Computed values

| crystal | symmetry | system | functional | remark | result | lab value |
|---|---|---|---|---|---|---|
| NbWMo4 | Cmmm | - | HSE | - | lowest zone-centre optic mode frequency (negative when imaginary) 160.8 cm-1 | - |
| Co3Si | Cmcm | - | HSE | doubtful: it relaxed to a cell whose proportions differ from the given one's by over 8% | N(E) within ~0.2 eV of EF 0.149 states/eV per atom; spin polarization ratio near the Fermi energy 67.09 %; max. atomic spin moment ms 1.793 Bohr magnetons | - |
| Sr4Al5Zn | Amm2 | - | HSE | - | formation energy per atom -0.2 eV/atom | - |
| La10Ag8ZnPt | I4/mmm | - | r²SCAN | - | mean atomic volume 27 Å³/atom | - |
| Cd2Cu2PAs | P-6m2 | on the lattice of Ca2Cu2PAs | r²SCAN | - | reflectance (589 nm) 51.96 %; n at 589 nm 3.296; extinction coefficient k at 589 nm 2.998; n at 193 nm 1.096; extinction coefficient k at 193 nm 2.056 | - |
| CuWS4 | P2/c | - | GGA-PBEsol | - | formation energy per atom -0.3 eV/atom | - |
| Hf4ZrS10 | C2/m | +3% shear strain between [010] and [001] | r2SCAN+D3(BJ) | - | mean NN distance 2.526 Å; d_min(Zr–first shell) 2.543 Å; longest Zr bond length in the first coordination shell 2.570 Å | - |
| β-lithium orthophosphate | - | -3% uniaxial strain along [100] | GGA-PBEsol | without LO-TO splitting | highest optical phonon frequency at Γ 1025 cm-1 | unstrained Li3PO4 (Pmn21): highest zone-centre phonon 1093 cm⁻¹ (powder, infrared absorption) |